Compound; Space group; Functional; Bulk modulus B [GPa]; experiment
rhombohedral ordered Sn1.5Ge1.5N4; R3; PBE; 122; -
rock-salt ZrN; Fm-3m; PW91; 253; bulk modulus = 249 GPa (cubic rocksalt)
AuScHg2; Fm-3m; PET-MAD-S 1.6 (machine-learned potential); 87; -
rhombohedral ordered Sc0.8Al0.2N; R-3m; SevenNet-0+D3(BJ) (machine-learned potential); 239; -
monoclinic PbCdSe2; Cm; PET-OMAD-S (machine-learned potential); 57; -
cubic zirconium(IV) telluride (ZrTe2); Pa-3; PBE+D3(BJ); 69; -
tetragonal AlCu; P4/mmm; r²SCAN; 129; -
orthorhombic Zn3SeTe2; Imm2; PBEsol; 55; -
cubic Mg4HfSiO8; F-43m; PBEsol; 160; -
Ga2AlBSb4; R3m; PET-OMat-S (machine-learned potential); 53; -
wurtzite zinc(II) sulfide; -; PBEsol; 79; bulk modulus = 76 GPa (single crystal)
orthorhombic Al2In2NAs2Sb; Pmm2; PET-OMAD-S (machine-learned potential); 68; -
trigonal Al3P2Sb; P3m1; PET-MAD-S 1.6 (machine-learned potential); 68; -
zinc-blende InP; F-43m; GFN1-xTB (tight binding); 68; bulk modulus = 71 GPa (cubic)
cubic RuNiSi; F-43m; r²SCAN; 210; -
stishovite (silicon(IV) oxide); -; PBEsol; 293; bulk modulus = 313 GPa (stishovite (rutile type), fitted with K' = 1.7)